With DFT-r2SCAN, we obtain for Cu4 Dy1 Mg1 (space group F-43m) an E_form of -0.2 eV per atom. Calculations on Al2 N4 Na1 Ta1 (space group R-3m) with DFT-r2SCAN yield an E_form of -1.2 eV per atom. With r²SCAN+rVV10, we obtain for Ba3B2S6 (space group R-3c) an E_form of -1.7 eV per atom. Calculations on Ag2 K4 O1 (space group I4/mmm) with r²SCAN+rVV10 yield an E_form of -0.4 eV per atom. Calculations on Ge1 Nb1 S2 (space group P6_3/mmc) with DFT-PBE yield an E_form of -0.8 eV per atom. Calculations on I6 Ra2 Sr1 (space group P-62m) with r²SCAN+rVV10 yield an E_form of -2.0 eV per atom. Calculations on Al4CO4 (space group Cmc21) with DFT-HSE06 yield an E_form of -2.4 eV per atom. Measurements on it find a formation enthalpy of -2303 kJ/mol (powder, 298.15 K, vapour pressure measurements). Calculations on AlPS4 (space group I-4) with optB86b-vdW yield an E_form of -0.6 eV per atom.